intermetallic ZrAu4 (space group Pnma) was studied in PBE, where its atomic volume equals 18 Å³ per atom.
magnesium indium oxide (Mg2In2O5) (space group P6_3/mmc) (ε_biax = -1% in the (11-20) plane) was studied in PET-MAD-S 1.6 (machine-learned potential), where its atomic volume equals 13 Å³ per atom.
Within SCAN, titanium orthosilicate (TiSiO4) (space group P2) (-3.6% [010] uniaxial strain, lateral dimensions fixed) is found to have an electron effective mass of 1.83 m0.
Within PBEsol, rhodium platinum oxide (RhPtO4) (space group Pmmm) (remark: doubtful: it includes the strain energy of another functional's geometry) is found to have a formation energy of -0.7 eV atom⁻¹.
Ca2HfGeO6 (space group P4/mmm) was studied in CHGNet 0.3.0 (machine-learned potential), where its atomic volume equals 12 Å³ per atom.
Within PET-OMat-S+D3(BJ) (machine-learned potential), Li2NbAsO6 (space group R3) is found to have an atomic volume of 10 Å³ per atom.
Within PET-MAD-S 1.6 (machine-learned potential), an atomically thin sheet of cadmium zinc fluoride (CdZnF4) is found to have an average in-plane Young's modulus of the sheet of 43.04 N/m.
intermetallic Cu2Al5 (space group P6_3/mmc) was studied in PW91, where its electronic density of states near the Fermi level (within about 0.4 eV) equals 0.355 states/eV per atom.
Within PET-MAD-S 1.6 (machine-learned potential), potassium tantalum bismuth oxide (K2TaBiO6) (space group P4/mmm) is found to have a G_Hill of 108.5 GPa, a VRH Young's modulus of 260.2 GPa, an elastic modulus C11 of 363.5 GPa, an elastic modulus C12 of 46.65 GPa, an elastic modulus C13 of 35.82 GPa and an elastic modulus C33 of 332.7 GPa.
Within PBEsol, barium zirconium tin oxide (Ba2ZrSnO6) (space group Fm-3m) is found to have a crystallographic density Dx of 6.742 g/cm^3, a mean distance to the closest neighbouring atom of 2.244 Å, an a-axis length of 8.301 Å and an average of the 8 shortest interatomic distances from the Ba site of 2.935 Å.
intermetallic LaAuAl3 (space group I4mm) (under 1.5 GPa) was studied in r2SCAN+rVV10, where its electronic density of states near the Fermi level (within about 0.2 eV) equals 0.235 states/eV per atom.
Within PBEsol, lanthanum iridium silicide (LaIrSi3) (space group I4mm) is found to have an atomic volume of 18 Å³ per atom. In the lab, LaIrSi3 (I4mm) shows a volume of 18.04 Å³/atom (diffraction).